compound; space group; case; expt.; theory; calculated band gap [eV]
Mo₂Ru₄AgAl; R3̄m; -1.2% uniaxial strain along [0001]; -; DFT (PBEsol); 0.00
BeCdZn₂Te₄; R3m; -; -; WC; 0.98
Sr₅CaAg₄Li₂; C2/m; -; -; HSE06 hybrid DFT; 0.00
In₂Al₂AsSb₃; P4̄m2; -; -; PBE0; 1.51
SrCaZrPbO₆; R3; +1.6% uniaxial strain along [1-100], other dimensions held; -; evGW0@PBEsol; 3.68
CsAgSeF₆; P312; -; -; r²SCAN0; 6.48
ScInZr₂O₄; Cmmm; -; -; HSE06 hybrid DFT; 0.00
rhombohedral lanthanum aluminate; R3̄c; +2.4% uniaxial strain along [1-100]; unstrained LaAlO3 (R-3c): band gap = 5.6 eV (single crystal, optical measurement); HSE06 hybrid DFT; 4.90
CsRbK₂Au₂Sb₂; Pm; -1.5% biaxial strain in the (001) plane; -; HSE06 hybrid DFT; 1.55
V₃Mo; P4/mmm; -; -; DFT (PBEsol); 0.00
Ba₂GaNbO₆; I4/mmm; on the lattice of Sr2GaNbO6; -; r2SCAN meta-GGA; 3.92
PdGaO₂; P6₃/mmc; -; -; DFT (PBEsol); 0.00
WMo₂Al; P4₂/mmc; -; -; DFT-LDA; 0.00
2H-InCuO₂; P6₃/mmc; -; -; DFT-LDA; 0.30
Al₂B₃N₅; R3m; at 10 GPa; -; TASK; 3.85
LaZnPO; R-3m; -1.5% uniaxial strain along [11-20]; "unstrained LaZnPO (phase not stated): optical gap = 1.7 eV (direct allowed; weak absorption tail below 3 eV, assigned with bulk data and calculations, optical absorption)"; AM05; 1.24